| compound | space group | case | experimental value | functional | remark | result |
|---|---|---|---|---|---|---|
| BaCaSiO₄ | Pnma, #62 | - | - | HSE06 hybrid DFT | - | calculated E_g 6.1 eV |
| KMnW₂O₈ | C2/c, #15 | - | - | r2SCAN meta-GGA | - | net magnetization 0.0 μ_B/atom |
| (02-21) Ba₂Pt₃Ag₈Cd₆ surface | R-3m, #166 | - | - | r2SCAN meta-GGA | - | surface energy 0.8 J m⁻² |
| La2BiTaO7 | Cmcm | - | - | r²SCAN+rVV10 | - | m*_DOS,e 1.27 m0; DOS effective mass m_d* for holes 1.79 m0; minimum CB to CB+1 separation ΔE_min around the CBM 0.08 eV; lightest principal electron mass 0.42 m0; effective electron mass m_n* in the direction of largest mass 2.70 m0; abs(E_c↑ − E_c↓) 0.00 eV |
| NaCa₃ZnAsSe₃ | P4/nmm, #129 | - | - | r²SCAN+rVV10 | - | density ρ 4.03 g/cm^3; formation energy with respect to competing phases 19 meV atom⁻¹; E_coh per atom 4.01 eV per atom |
| LiGe₂N₃ | Cmc2₁, #36 | - | band gap 4.16 eV | HSE06 hybrid DFT | - | calculated E_g 4.4 eV |
| Mo₃Sb₄Te₃ | Im-3m, #229 | - | - | r²SCAN+rVV10 | - | maximum magnetic moment on an individual atom 0.30 μB; volume magnetization μ_0M 0.05 T; modulus of the electron spin polarization P(E_F) 73 %; ferromagnetic stabilization energy relative to the lowest competing magnetic order 11 meV per magnetic atom |
| HfPd | Pm-3m | (210) surface | - | r2SCAN meta-GGA | - | surface energy 1.9 J m⁻² |
| Au₂Cd₃ | P-3m1, #164 | - | - | r2SCAN meta-GGA | - | K_0 85 GPa |
| CeBiHf₆Si₈O₃₂ | I-42m, #121 | - | - | r2SCAN meta-GGA | the magnetic order is undecided | maximum magnetic moment on an individual atom 0.16 μB; volume magnetization μ_0M 0.02 T; ferromagnetic stabilization energy relative to the lowest competing magnetic order 0.0 meV per magnetic atom |
| Na₉CaZr₂₄N₃₆ | P2/m, #10 | - | - | r2SCAN meta-GGA | - | shear modulus of elasticity 80 GPa; Young modulus 199 GPa |
| ordered IrGa₀.₇₅Al₀.₂₅ | Im-3m, #229 | interstitial H (Hᵢ) | - | r2SCAN meta-GGA | - | E_bind (single H interstitial) -1.02 eV; volume occupied by a single inserted H atom 4.7 Å3; net cell magnetic moment change ΔM for one added H atom 0.00 μB |
| ZrCuSn | P6₃/mmc, #194 | - | - | r2SCAN meta-GGA | - | ΔE_f -0.4 eV per atom |
| Sc₂ZrN₂ | R-3m, #166 | - | - | r²SCAN+rVV10 | - | V/N 14 Å3/atom |
| PaSiSe | I4/mmm, #139 | - | - | r2SCAN meta-GGA | - | weighted surface energy of the Wulff shape 0.72 J m⁻²; largest {hkl} Wulff area fraction 57 %; ECS flatness 2.78; equilibrium crystal shape (ECS) elongation 1; Wulff shape sphericity Ψ 0.77; energy of formation for a particle 5 nanometres in size -0.958 eV per atom |
| Sr₁₅Cu₃₂MgO₃₂ | P-4m2, #115 | - | - | B3LYP | - | ΔE_f -1.6 eV per atom |
| Nb₄Al₄Si₄C₁₁ | R-3m, #166 | - | - | r2SCAN meta-GGA | - | ΔE_f -0.3 eV per atom |
| Ge₂As₂S₆ClF | Cm, #8 | - | - | HSE06+D3 | - | net magnetization 0.0 μ_B/atom |
| In₄Al₃N₇ | P3, #143 | N vacancy (VN) | - | a hydrogen-like model (on r²SCAN+rVV10's band mass) | a hydrogen-like estimate | donor ionisation energy E_C − E_D calculated with DD-RSH-CAM 0.03 eV |
| KSc₂₄Te₂₇ | C2/m, #12 | - | - | r²SCAN+rVV10 | - | calculated E_g 0.0 eV |
| ErMo15C8 | P1 | - | - | GGA-PBEsol | - | K_0 292 GPa |
| AgFe(CO₃)(SeO₃) | R3, #146 | - | - | r²SCAN+U+rVV10 | - | density ρ 4.98 g/cm^3; formation energy with respect to competing phases 37 meV atom⁻¹ |
| Na₃Al₃Sb₄ | I-43d, #220 | - | - | r2SCAN meta-GGA | - | ΔE_f -0.3 eV per atom |
| BS | R-3m | - | - | HSE06 hybrid DFT | - | ΔE_f -0.5 eV per atom |
| Zn₂TiGe₂O₈ | Cmc2₁, #36 | - | - | r2SCAN meta-GGA | - | ΔE_f -2.1 eV per atom |
| MoFeP | P4/nmm, #129 | - | - | r2SCAN meta-GGA | - | V/N 12 Å3/atom |
| (001) Ta₄Ag surface | C2/m, #12 | slab: large | - | RPBE | - | O adsorption energy (RPBE) 1.97 eV |
| ZnWN₂ | P6₃/mmc, #194 | - | - | the study of doping limits (r²SCAN, against HSE06's band edges) | - | upper limit of the Fermi level under n-type doping, measured down from the CBM 1.20 eV; E_F − E_V at the p-type doping limit -1.06 eV; lesser of the p-type doping limit above E_V and the n-type doping limit below E_C -1.06 eV |
| Mg3ZnTe4 | P-43m | (110) surface, against: water | - | HSE06, as a correction to r²SCAN+rVV10 | - | E_vac − E_VBM (HSE06) 6.19 eV; E_vac − E_C (HSE06) 3.38 eV |
| Tl₂S₃ (thallic sulfide) | P3m1, #156 | - | - | r2SCAN meta-GGA | - | V/N 26 Å3/atom |
| Mg₆PdTe₃₅O₇₈ | P1, #1 | - | - | r2SCAN meta-GGA | - | density ρ 5.77 g/cm^3; formation energy with respect to competing phases 18 meV atom⁻¹; E_coh per atom 3.88 eV per atom |
| Heusler Co₂NbAl | - | - | - | r2SCAN meta-GGA | - | average energy of a set of vacancies 2.08 eV |